Computed values

rhombohedral Cs5InPb8 (R-3m, rhombohedral)
functional: evGW0
calculated band gap: 0.92 eV

tetragonal LiNi2P2 (I4/mmm, tetragonal)
functional: PBEsol
volume per atom: 12.6 Å³/atom
experiment: volume = 13.04 Å³/atom (diffraction)

monoclinic ordered CdSb0.5As1.5 (C2, monoclinic), (22-1) facet
functional: r2SCAN+rVV10
γ_surf: 0.61 J m-2

tetragonal ErRu4ScZr2 (P4/mmm, tetragonal)
functional: HSE06
remark: 4f levels left out
calculated band gap: 0.00 eV